With r²SCAN, we obtain for ScCu₅O₄ (Pc) a cell volume per atom of 12 Å³/atom.

Calculations on LiSi₃BO₈ (P1) with G0W0 with the Bethe-Salpeter equation (from r²SCAN) (remark: estimated for the indirect exciton, with the direct one at 8.46 eV) yield a calculated G0W0+BSE optical gap of 8.35 eV.

Calculations on ReTiSr₂O₆ (Fm3̄m) with r²SCAN yield a G of 106 GPa and an E of 269 GPa.

Calculations on Ca₄TiSi₄O₁₄·5H₂O (P1) with r²SCAN+rVV10 yield a calculated energy gap of 2.8 eV.

Calculations on the (130) surface of Mn3SnN (Cmcm) with r²SCAN yield a surface energy of 0.8 J m⁻².

With r²SCAN, we obtain for Ga₅Co₂Mn (R3̄m) a magnetic moment of 0.2 μB per atom.

Calculations on CmSI (R3̄m) with r²SCAN+rVV10 yield a calculated energy gap of 2.5 eV.

Calculations on Ti₂CuLa₄O₁₁ (P4/mmm) with HSE yield a cell volume per atom of 14 Å³/atom.

With r²SCAN, we obtain for the (131) surface of CdHg₂F₆ (Cmce) a surface energy of 0.4 J m⁻².

With r²SCAN, we obtain for Ni₂ScLi₃ (P1̄) a magnetic moment of 0.0 μB per atom.

With HSE, we obtain for Na2Li2Mn2P2S (I4mm) a calculated E_g (direct) of 2.00 eV.

With r²SCAN+U, we obtain for FeOCl (Pca2₁) an incompressibility of 12 GPa. In experiments on FeOCl (FeOCl type, Pmmn), the bulk modulus is 45 GPa (6 K, XRD equation of state).